1. monoclinic ZrVO₄ (P2/c): r2SCAN+rVV10 (remark: the magnetic order is undecided) total magnetic moment per atom 0.2 μ_B/atom
2. tetragonal ordered CdTe₀.₂₅Se₀.₅S₀.₂₅ (I4̄2m): r2SCAN+rVV10 formation enthalpy -0.7 eV/atom
3. tetragonal KCo₂Si₂ (I4/mmm): r2SCAN meta-GGA bulk modulus K 42 GPa
4. tetragonal ordered Mg₀.₅Cd₀.₅SiP₂ (I4̄), O at an interstitial site: r2SCAN, against HSE06's band edges acceptor transition level relative to the valence band maximum 1.94 eV, deepest defect level measured from the nearest band edge 0.17 eV
5. orthorhombic CaNi₂Fe(PO₄)₃ (Imma): r2SCAN+U bulk modulus K 122 GPa
6. hexagonal CaPd₄Ga₆ (P6̄m2): r2SCAN meta-GGA total magnetic moment per atom 0.0 μ_B/atom
7. tetragonal ferrous oxide (I4/mmm): r2SCAN+U formation enthalpy -1.4 eV/atom; vs experiment: FeO (Fm-3m): formation enthalpy -272 kJ/mol (powder, tabulated thermochemical value)
8. UBr3F (C2/m): r2SCAN+D4 calculated electronic band gap 1.0 eV